Simulation summary

Crystal, Symmetry, Case, Method, Calculated band gap Eg [eV], experiment
cubic CaZrO3, Pm-3m, -, DFT (r2SCAN), 3.88, -
hexagonal tantalum molybdenum sulfide (TaMoS4), P-6m2, +2% (0001) biaxial strain, revPBE, 0.00, -
1T-SnSe2, P-3m1, +1% (0001) biaxial strain, r²SCAN+rVV10, 0.82, "unstrained SnSe2 (1T layered hexagonal (trigonal), P-3m1): band gap = 1.0 eV (optical absorption)"
trigonal indium gallium nitride (InGaN2), P3m1, -1.5% (11-20) biaxial strain, PBE0, 1.90, "In0.5Ga0.5N (alloy, wurtzite, P63mc): band gap = 1.75 eV (film, 295 K, optical absorption)"
tetragonal BaTiO3, -, -1.5% (100) biaxial strain, DFT-PBEsol, 1.77, unstrained BaTiO3 (P4mm): band gap = 3.2 eV
zinc-blende ZnS, F-43m, "+1.5% (110) biaxial strain, out-of-plane dimension fixed", WC, 1.87, "unstrained ZnS (cubic, F-43m): band gap = 3.67 eV (298 K)"
FeNiB2, Pmc21, -, TPSS, 0.00, -
monoclinic titanium tin telluride (TiSnTe4), P2/m, -2% axial strain in the [010] direction, PBE+D3(BJ), 0.00, -
orthorhombic Ru-Pt compound Ru7Pt3, Amm2, -2.4% axial strain in the [001] direction, DFT (LDA), 0.00, -
rhombohedral Al4C3, R-3m, "+1.6% biaxial strain in the (0001) plane, other dimensions held", HSE06@PBE, 2.28, unstrained Al4C3 (R-3m): band gap = 2.0 eV (approximate value)
orthorhombic As3N5, Imm2, +2.4% (100) biaxial strain, DFT (r2SCAN), 1.46, -
MnCuCoNi5, Pmmm, -, DFT-PBEsol, 0.00, -
trigonal Mg4SSeTe2, P3m1, -, hybrid DFT (HSE06), 2.61, -
rhombohedral scandium sodium fluoride (ScNaF4), R-3m, -, mBJ, 7.01, -
cubic Zn4TeSe3, P-43m, at a pressure of 8 GPa, r²SCAN+D3(BJ), 1.87, -
rhombohedral Pb2SeTe, R-3m, -, DFT-PBEsol, 0.40, "PbSe0.5Te0.5 (alloy, Fm-3m): band gap = 0.3 eV (300 K, optical gap)"